Task: estimate the r2SCAN result for the (001) facet of HfTiZnN (Cmcm).
Answer: surface energy 1.88 J/m²

Q: What does r2SCAN give for Mn$_2$Co$_2$Al$_7$ (C2/m)?
A: The net magnetic moment is 0.00 μB per atom.

Q: What does r2SCAN give for Zr$_3$Co$_8$Cu (R3m)?
A: The bulk modulus is 164 GPa.

Task: estimate the r2SCAN result for the (118) facet of Ni$_7$AlAs$_2$ (I4/mmm) (spin-unpolarized).
Answer: surface energy 1.50 J/m²

Q: What does diffusion Monte Carlo on cohesion (with LDA's fixed nodes) give for Sr3AlSb3 (Cmce)?
A: The cohesive energy by diffusion Monte Carlo is 3.37 eV per atom.

Task: estimate the r²SCAN+rVV10 result for Magnéli phase V$_5$O$_9$.
Answer: formation energy -2.72 eV per atom
As measured, it has a formation enthalpy of -3393 kJ/mol (powder, 298.15 K, combustion calorimetry).

Q: What does an optimally tuned hybrid with spin-orbit coupling give for ordered Mg$_{0.75}$Hg$_{0.25}$S (P-43m)?
A: The calculated band gap is 3.71 eV.

Q: What does r2SCAN give for Sc$_6$AsS$_5$ (C2/m)?
A: The shear modulus is 58.8 GPa and the Young's modulus is 148 GPa.

Q: What does HSE06 give for antiperovskite Sr$_3$BiN?
A: The calculated least direct gap is 0.94 eV.
As measured, Sr3BiN (Pm-3m) has an optical gap of 0.89 eV (at an unstated temperature, by diffuse reflectance, on a powder).

Q: What does r2SCAN give for MgZr$_3$O (Cmcm)?
A: The volume is 18.5 Å³ per atom.

Task: estimate the r2SCAN result for ScCoNiSn (F-43m).
Answer: formation energy -0.47 eV per atom

Q: What does r2SCAN give for YSb$_3$S$_6$ (P2$_1$/m)?
A: The formation energy is -0.83 eV per atom.

Q: What does r²SCAN+rVV10 give for RbLiBr2 (Cmcm)?
A: The formation energy is -1.86 eV per atom.

Q: What does r2SCAN give for the (11-21) facet of HfPtAl (P-62m)?
A: The surface energy is 1.84 J/m².

Q: What does r2SCAN give for Mn$_6$Fe$_7$ (R-3m)?
A: The volume is 12.8 Å³ per atom.

Task: estimate the diffusion Monte Carlo on cohesion (with LDA's fixed nodes, against r²SCAN) result for Cs$_2$S$_2$ (Immm).
Answer: correction by diffusion Monte Carlo to the cohesive energy 0.09 eV per atom

Task: estimate the HSE06 result for Sr2CuTeO6 (I4/m).
Answer: net magnetic moment 0.00 μB per atom

Task: estimate the r2SCAN result for KNiH$_3$ (P6$_3$/mmc).
Answer: energy to give off H2 0.77 eV per molecule and mass that the first step gives off as H2 2.00 %

Q: What does r2SCAN give for the (331) facet of Hf$_2$MoIn (Fm-3m)?
A: The surface energy is 1.99 J/m².

Q: What does r2SCAN give for Li$_3$BiZn$_2$O$_6$ (C2/m)?
A: The net magnetic moment is 0.00 μB per atom.

Task: estimate the r2SCAN result for cubic perovskite SrCoO$_3$ (Pm-3m).
Answer: shear modulus 74 GPa and Young's modulus 192 GPa

Task: estimate the HSE06 result for CuFe2GaTe4 (I-42m).
Answer: calculated least direct gap 1.83 eV, density 5.47 g/cm³ and energy above competing phases -10 meV/atom

Q: What does r2SCAN give for the (100) facet of BaTe$_3$ (P-42$_1$m)?
A: The ionization potential is 5.30 eV.

Q: What does r2SCAN give for Y$_2$Mo$_3$Si$_4$ (P2$_1$/c)?
A: The volume is 16.8 Å³ per atom.

Q: What does r2SCAN give for the (10-14) facet of FeCo$_3$Ni$_3$ (R3m)?
A: The surface energy is 2.40 J/m².

Task: estimate the G0W0 with spin-orbit coupling result for Bi2SiO5 (Cmc21).
Answer: calculated band gap 4.17 eV

Task: estimate the r2SCAN result for Ra2NF (R-3m).
Answer: volume 25.4 Å³ per atom

Task: estimate the AFQMC on cohesion (against r²SCAN) result for CaPbAl4O8 (Imm2).
Answer: correction by AFQMC to the cohesive energy -0.01 eV per atom

Task: estimate the r²SCAN+U result for MnTi$_2$O$_5$ (Cmcm).
Answer: volume 11.8 Å³ per atom

Q: What does derived from VASP (r²SCAN) and from the RPA on formation and cohesion (on r²SCAN's orbitals) give for Zr$_3$Tc$_2$Zn (P-3m1)?
A: The disagreement between the RPA's formation energy and the functional's is 0.039 eV per atom.

Q: What does r²SCAN+rVV10 give for Sr$_3$Sc$_4$O$_9$ (R32)?
A: The volume is 13.6 Å³ per atom.

Task: estimate the r2SCAN result for Li$_3$Ca$_2$Ni$_3$N$_3$ (Pmmm) (remark: the magnetic order is undecided).
Answer: largest atomic moment 0.58 μB, magnetisation 0.16 T, size of the spin polarisation at Fermi level 89 % and lead of parallel spins over the best other order 0.0 meV per magnetic atom